YS (yttrium monosulphide) (Fm3̄m), on the lattice of LaS by WC → computed band gap 0.0 eV [expt.: unstrained YS (Fm-3m): band gap = 0 eV (a metal, no gap)]
CsCl-type IrGa (Pm3̄m), on the lattice of IrAl by PW91 → computed band gap 0.0 eV
ScTaO₄ (scandium orthotantalate) (P4̄m2) by PBE → computed band gap 2.7 eV
wurtzite cadmium(II) selenide (P6₃mc) by HSE06 → computed band gap 1.7 eV [expt.: band gap = 1.7 eV (300 K)]
Ba₂PCl (R3̄m), +4.5% uniaxial strain along [1-100] by HSE06@PBE → computed band gap 1.6 eV
InGa2AlO6 (R3) by PBE → computed band gap 2.4 eV
Pb₃ZrSn₂O₉ (Amm2) by PBE → computed band gap 1.9 eV
MgY2O4 (I4/mmm) by AM05 → computed band gap 3.1 eV
cubic pyrochlore lead pyrotantalate by HSE06@PBE → computed band gap 3.1 eV
double perovskite Cs₂AgAsCl₆, +2.4% uniaxial strain along [001], other dimensions held by HSE06@PBE → computed band gap 2.3 eV
Sr₂SnTiO₆ (Pmm2) by HSE06 → computed band gap 3.7 eV
ordered MgSn₀.₂₅Ge₀.₂₅Si₀.₅N₂ (P1), +2% uniaxial strain along [001] by PBE → computed band gap 2.7 eV
clinoenstatite (magnesium metasilicate) by HSE06 → computed band gap 6.6 eV [expt.: MgSiO3 (enstatite, Pbca): band gap = 8.8 eV (300 K, normal-incidence specular reflectance)]
CdSiO₃ (cadmium metasilicate) (R3̄c), on the lattice of MgSiO3 by HSE06@PBE → computed band gap 4.7 eV [expt.: unstrained CdSiO3 (P21/c): band gap = 5.1 eV (powder, 10 K, synchrotron UV-VUV luminescence excitation edge)]
cubic SrTiO3 (Pm-3m), +2% uniaxial strain along [110] by HSE06 → computed band gap 3.3 eV [expt.: unstrained SrTiO3 (cubic perovskite, Pm-3m): band gap = 3.2 eV]
cubic zinc telluride, +1.6% uniaxial strain along [001] by PBE → computed band gap 1.0 eV [expt.: unstrained ZnTe (F-43m): band gap = 2.3 eV (300 K)]
ordered CdS₀.₆Se₀.₄ (R3m), -0.5% biaxial strain in the (11-20) plane by PBEsol → computed band gap 0.6 eV
Au2Cu2SnSb (I4mm) by PBE → computed band gap 0.0 eV
Ba2TiSnO6 (P4/mmm), +4.5% biaxial strain in the (001) plane, other dimensions held by PBEsol+U → computed band gap 0.6 eV
Ca₂TiVO₆ (P4/mmm), at 1.5 GPa by r2SCAN → computed band gap 0.0 eV
CdSnP₂ (cadmium tin diphosphide) (P3m1) by PBE → computed band gap 0.0 eV [expt.: CdSnP2 (chalcopyrite, I-42d): band gap = 1.17 eV (direct, lowest interband transition A)]
ordered Al₁.₅Ga₀.₅O₃ (R3) by PBE0 → computed band gap 7.1 eV [expt.: Al1.5Ga0.5O3 (alloy, R-3c): band gap = 7.88 eV (film, XPS energy-loss onset)]
CoAgCu (P3m1), +3% shear strain between [11-20] and [0001] by PBEsol → computed band gap 0.0 eV
wurtzite indium monophosphide, +3.6% uniaxial strain along [0001], other dimensions held by PBE0@PBE → computed band gap 1.6 eV [expt.: InP (P63mc): band gap = 1.42 eV (nanostructure, 300 K, photoluminescence)]